Within GGA-PBEsol, a neutral F interstitial in In2GaAl3Sb6 (P-4m2) (24-atom cell, from the pure elements) is found to have a formation energy of -2.85 eV.
The (100) surface of UOSe (P4/nmm) (5.7 Å film) was studied in MS0, where its maximum local spin moment equals 2.143 μB.
Within GGA-PBEsol, the (11-20) surface of Fe5Si (P-3m1) (3.9 Å film) is found to have a magnetic moment per atom of 1.88 μ_B/atom.
Within DFT-LDA, P substituting for O (site 1 of 2) in ramsdellite TiO2 (Pnma) (1 in 16) (remark: doubtful: it includes the strain energy of another functional's geometry) is found to have a substitutional energy of 7.05 eV.
Within HSE, the (10-11) surface of LaYO3 (P6/mmm) (8.1 Å film) is found to have an electron affinity χ of 1.09 eV.
Within DD-r2SCANH, a neutral Cu interstitial defect (Cu$_{i}$) in NaO (P6$_3$/mmc) (supercell size: 32 atoms) is found to have a computed gap between the highest occupied and lowest unoccupied levels of 3.704 eV, a total spin moment per cell of 1 μB and a maximum local spin moment of 0.472 μB.
the LiCl$_2$ (100) surface (P$\bar{1}$) (14.0 Å thick) was studied in SG4, where its ionization potential (IP) equals 6.87 eV.
Pd-site Li (LiPd) (site 1 of 2) in D022 NbPd$_3$ (I4/mmm) (3.7% Li-doped) was studied in HSE, where its average DOS within approximately ±0.4 eV of the Fermi level equals 0.362 states/eV per atom.
Np$_2$Se$_5$ (P4$_2$/nmc) was studied in GGA-PBEsol, where its cell volume per atom equals 21.5 Å³/atom. In experiments on it, the volume is 22.57 Å³/atom (100 K, diffraction).
Within HSE, Ca$_2$LaYGa$_4$SiGe$_3$ (Cm) is found to have a computed band gap of 0.00 eV.
Within r²SCAN, Ca2Ni (Cmcm) is found to have a cell volume per atom of 28.3 Å³/atom.
Within r²SCAN, Pd-site Li (LiPd) (14-fold site) in Sc$_4$IrPd$_3$ (P4/mmm) (1/12 substitution) is found to have an a-axis length of 3.225 Å, a lattice parameter c of 13.52 Å, a mean distance between the dopant and its 14 nearest neighbours of 3.033 Å and a per-atom volume change ΔV/V$_0$ of 0.338 %.